Computed values

When V2NiP3 (space group C2/m) is calculated with DFT (PBE), the largest spin moment on one atom is 0.000 μB. We ran hybrid DFT (HSE06) on Ti4CrN5 (space group I4/m) and found that its largest spin moment on one atom is 2.633 μB. We ran AM05 on Cr2S3 (space group R-3) and found that its largest spin moment on one atom is 2.464 μB. In experiments on it, the ordered moment is 1.82 μB (β, for Cr, 4.2 K, Cr III site). We ran DFT (PBEsol) on Na4CuPdF8 (space group No. 2) (-1.2% biaxial strain in the (001) plane) and found that its largest spin moment on one atom is 0.697 μB, its energy relative to the unstrained cell is 0.790 meV/atom and its mean in-plane stress, positive in tension is -0.839 GPa. When La3Cr5SnO14 (space group No. 150) is calculated with DFT (r2SCAN), the largest spin moment on one atom is 2.850 μB. When Li2FeZrF8 (space group No. 82) is calculated with PBE+U, the largest spin moment on one atom is 3.800 μB. We ran PBE0 on Cu2FeSnS4 (space group No. 42) (+0.5% uniaxial strain along [100]) and found that its largest spin moment on one atom is 3.414 μB. We ran PBE+U on YLu3V4O16 (space group No. 21) and found that its largest spin moment on one atom is 0.000 μB. When KMnTiF7 (space group No. 63) is calculated with PBE+U, the largest spin moment on one atom is 4.670 μB. When Cs2TlFeF6 (space group Fm-3m) (+1.12% shear strain between [110] and [001]) is calculated with DFT (PBE), the largest spin moment on one atom is 4.297 μB. When Cr2Ti2O7 (space group No. 12) is calculated with PBE+U, the largest spin moment on one atom is 2.770 μB. We ran DFT (r2SCAN) on CsV4O8 (space group Cm) and found that its largest spin moment on one atom is 1.700 μB. When SbInNi2O6 (space group R3) is calculated with DFT (PBEsol), the largest spin moment on one atom is 1.379 μB. When it is measured, the ordered moment is 1.89 μB (for Ni, at 1.7 K, by neutron diffraction, on a powder). We ran HSEsol on Fe3O4 (space group F-43m) and found that its largest spin moment on one atom is 3.803 μB. Experiment gives Fe3O4 (Fd-3m) an ordered moment of 3.6 μB (single crystal, for Fe, 298 K, B (octahedral) site, possibly 1.2% Ti, room temperature uncertain). We ran DFT (r2SCAN) on YAgMn3O8 (space group P3m1) and found that its largest spin moment on one atom is 2.920 μB. We ran PBEsol+U on rutile VO2 (space group P42/mnm) (on the lattice of TiO2) and found that its largest spin moment on one atom is 1.094 μB. We ran DFT (PBE) on Fe3NiAs8 (space group P2/m) and found that its largest spin moment on one atom is 0.520 μB. We ran TASK on CdCl2-type NiCl2 (+2% biaxial strain in the (0001) plane) and found that its largest spin moment on one atom is 1.641 μB. Measurements on unstrained NiCl2 (R-3m) find an ordered moment of 2.11 μB (for Ni). When SrCrFeO4 (space group Cmc21) is calculated with DFT (r2SCAN), the largest spin moment on one atom is 3.830 μB. When ilmenite-type MnGeO3 (space group No. 148) (-2.4% uniaxial strain along [0001]) is calculated with DFT (PBEsol) (remark: doubtful: differences from other cells or methods may come from unequal k-meshes, smearings or other settings), the largest spin moment on one atom is 3.944 μB. Experimentally, unstrained MnGeO3 (R-3) has an ordered moment of 4.6 μB (for Mn, 4.2 K, time-of-flight neutron powder diffraction). When GdCuSn (space group No. 186) is calculated with DFT (PBEsol), the largest spin moment on one atom is 7.169 μB. Experimentally, it has an ordered moment of 6 μB (polycrystal, for Gd, 4 K, neutron powder diffraction). We ran PBE+U on Mg4Cr2O7 (space group Cmce) and found that its largest spin moment on one atom is 2.890 μB. When Cs2NaFeF6 (space group No. 225) is calculated with WC, the largest spin moment on one atom is 4.115 μB. When CaMnO3 (space group No. 140) is calculated with DFT-LDA, the largest spin moment on one atom is 2.454 μB. Measurements on CaMnO3 (orthorhombic perovskite, Pnma) find an ordered moment of 2.75 μB (for Mn). We ran DFT (PBEsol) on γ-HMnO2 (at 16 GPa) and found that its largest spin moment on one atom is 3.229 μB. When K3CoF6 (space group Fm-3m) (+1.5% biaxial strain in the (001) plane) is calculated with rSCAN, the largest spin moment on one atom is 3.240 μB. We ran PBEsol+U on BaSrMn2O6 (space group P-6m2) (spins ferromagnetic) and found that its largest spin moment on one atom is 2.660 μB. When Sc3Zr2Co (space group P63/mmc) is calculated with DFT (PBE), the largest spin moment on one atom is 0.000 μB. We ran hybrid DFT (HSE06) on TiNbO4 (space group No. 115) (at 6 GPa) and found that its largest spin moment on one atom is 0.580 μB. When TiFeO3 (space group R3c) is calculated with DFT (PBE), the largest spin moment on one atom is 3.609 μB. Measurements on TiFeO3 (ilmenite, R-3) find an ordered moment of 4 μB (for Fe). We ran r2SCAN+rVV10 on CuF2 (space group No. 61) (-0.5% uniaxial strain along [100]) and found that its largest spin moment on one atom is 0.744 μB, its energy relative to the unstrained cell is 0.072 meV/atom and its uniaxial stress, positive in tension is -0.414 GPa. As measured, unstrained CuF2 (monoclinic distorted rutile, P21/c) has an ordered moment of 0.75 μB (for Cu, neutron powder diffraction). We ran PBE+U on YV2O6 (space group No. 5) and found that its largest spin moment on one atom is 0.990 μB.